Simulation summary

formula & symmetry & theory & remark & result & measured \\
\hline
cubic barium zinc tungstate & Fm-3m & r2SCAN & - & magnetic moment 0.00 Bohr magnetons per atom & - \\
GaSe (dopant: Cd, doping density: 10^18.2/cm³, growth: 900 °C at anion share 1) & - & HSE06 defect energies in mass action & - & log10 p (cm^-3) 16.50 & - \\
tetragonal NbMoO2(PO4)2 & P4 & r2SCAN & the magnetic order is undecided & highest magnetic moment on any atom 0.41 Bohr magnetons; μ0M 0.07 T; magnetic energy difference ΔE = E_other − EFM (lowest-energy other order) 0.0 meV per magnetic atom & - \\
InAs–GaAs alloy (47% GaAs) doped with Mg to 10^16.1 cm⁻³, grown at 500 °C, anion share 0.2 and a hydrogen partial pressure of 10^−1 bar, with a post-growth anneal at 400 °C & - & VASP (PBEsol with hybrid band edges) & - & log10 p (cm^-3) 16.10; acceptor ionization energy EA 0.0173 eV; log10 of the compensating charge density in cm⁻³ 12.96; log₁₀(solubility/cm⁻³) 17.79; thermodynamic supersaturation -0.370 eV & - \\
tetragonal LuPd2Si2 & I4/mmm & r2SCAN & - & formation energy per atom -0.91 eV per atom & - \\
Cu with 0.12% In, 60 nm grains and Σ5(100) twist boundaries & - & PBE segregation energy in McLean's isotherm & - & solute content of the grain interiors 0.005 at% & - \\
rhombohedral Pb2MgTeO6 & R-3 & r2SCAN & - & volume per atom 12.8 Å³/atom & Pb2MgTeO6 (Fm-3m): volume 12.72 Å³/atom (diffraction) \\
ZrNiP & P63/mmc & r2SCAN & - & volume per atom 14.7 Å³/atom & - \\